Computed values

crystal	symmetry	system	experimental value	method	remark	result
TiWO5	#8	-	-	r2SCAN meta-GGA	-	energy of formation -2.66 eV per atom
LiCa2AgCl6	#146	-	-	r2SCAN meta-GGA	doubtful	hole mass (harmonic mean over directions) 4.036 m_e
ScAgZn6	#65	P4/mmm site ordering	-	r2SCAN meta-GGA	-	volume 15.6 Å³ per atom
CaAuZn3	I4mm	-	-	r2SCAN meta-GGA	-	volume 19.2 Å³ per atom
Pd5Mn2Sb	I4/mmm	-	-	DFT (PBEsol)	-	net moment 0.00 μB per atom
Ga4NAs2P	#160	at 7.5 gigapascals	-	r2SCAN meta-GGA	-	volume 17.9 Å³ per atom
Sb4As2TeS3	Cm	-0.8% uniaxial strain along [010]	-	TM	-	calculated smallest direct gap 0.249 eV
TiMnCo6	P4/mmm	+0.5% biaxial strain in the (001) plane	-	DFT-LDA	-	density of states within about 0.2 eV of the Fermi level 1.170 states/eV per atom; spin polarisation near the Fermi level 21.73 %; largest spin moment on one atom 1.233 μB
AuIn3P2Te2	#115	-	-	HSE06 hybrid DFT	-	calculated smallest direct gap 0.254 eV
AuSbO2	#194	-	-	HSE06 hybrid DFT	doubtful	calculated band gap 0.63 eV
TiFe2B4	#71	-	-	SCAN+rVV10	doubtful	density of states within about 0.2 eV of the Fermi level 0.497 states/eV per atom
RaSr4O5	#12	-	-	PET-MAD-S 1.6 (machine-learned potential)	-	shear modulus (Hill average) 47.31 GPa; Young's modulus (Hill average) 119.1 GPa; Poisson's ratio (Hill average) 0.259; longitudinal speed of sound in a polycrystal 4.964 km/s; transverse speed of sound in a polycrystal 2.832 km/s; elastic Debye temperature 354.4 K
HgN6	P21/c	+0.75% biaxial strain in the (100) plane	-	rev-vdW-DF2	-	longest distance from N to its first shell of neighbours 1.231 Å; strain normal to the (100) plane -0.942 %
Ti2Cu3	#63	+3% shear deformation between [001] and [100]	-	MACE-MPA-0 (machine-learned potential)	-	energy relative to the unstrained cell 2.373 meV/atom; shear stress 1.803 GPa
BaMnSb2O8	#12	-	-	HSE06 hybrid DFT	-	net moment 0.25 μB per atom
Ni4SnSiO8	#216	uudd state	-	r2SCAN meta-GGA	-	largest spin moment on one atom 1.665 μB; energy relative to the parallel start 11.84 meV per Ni atom
Cu6MgGe	#65	Cmmm site ordering	-	HSE06 hybrid DFT	-	calculated band gap 0.00 eV
UPS	P4/nmm	-	saturation moment per atom = 0.3433 μB (single crystal, 20 K, vibrating-sample magnetometry)	AM05+U+SOC	-	net moment 0.48 μB per atom
ZrFe4Al8	#139	at 5 gigapascals	-	HISS	-	net moment 0.67 μB per atom
PdNiIn4	#123	lattice parameters set to PdAuIn4 values	-	DFT-LDA	-	density of states within about 0.2 eV of the Fermi level 0.480 states/eV per atom
Fe4Rh5Zn	#123	-	-	MACE-MPA-0 (machine-learned potential)	-	elastic constant C44 104.4 GPa; Poisson's ratio (Hill average) 0.347; longitudinal speed of sound in a polycrystal 5.350 km/s; transverse speed of sound in a polycrystal 2.591 km/s; elastic Debye temperature 361.7 K
CdZn6Se7	#160	under biaxial strain of +0.75% in the (0001) plane	-	r2SCAN meta-GGA	-	hole mass (harmonic mean over directions) 0.437 m_e; energy relative to the unstrained cell 0.999 meV/atom; mean in-plane stress, positive in tension 0.898 GPa
CdV2Se4	C2/m	-	-	DFT (PBEsol)	-	calculated band gap 0.00 eV
C3Cl3N3	#15	at 4 gigapascals	-	DD-r2SCANH	-	calculated band gap 6.37 eV
LaNiSn2	Cmcm	-	-	MACE-MPA-0 (machine-learned potential)	-	energy of formation -0.66 eV per atom
Ag2CdGeS4	I-42m	-	-	vdW-DF3-opt2	-	volume 22.9 Å³ per atom
Sn4SSe6Te	#156	+4.5% uniaxial deformation along [11-20]	-	r2SCAN+D3(BJ)	-	volume 27.0 Å³ per atom
Na3CrO4	#121	-	-	TM	-	density of states within about 0.2 eV of the Fermi level 0.404 states/eV per atom; spin polarisation near the Fermi level 100 %; largest spin moment on one atom 0.898 μB
NaYSSe	R3m	+1.5% shear strain between [0001] and [1-100]	-	r2SCAN meta-GGA	-	onset of strong absorption (10 per μm) 3.328 eV; reflectance at 589 nm 18.67 %; refractive index at 589 nm 2.522; extinction coefficient at 589 nm 0.000; refractive index at 193 nm 2.258; extinction coefficient at 193 nm 1.709
HfZr2TiN4	#47	-	-	MACE-MPA-0 (machine-learned potential)	-	volume 11.5 Å³ per atom
C26H10N4	P-1	-	-	HSE06+D3(BJ)	-	calculated smallest direct gap 1.030 eV
Nb2BiS6	C2/m	-1.5% biaxial strain in the (001) plane, other dimensions held	-	HSE06 hybrid DFT	-	density of states within about 0.2 eV of the Fermi level 0.093 states/eV per atom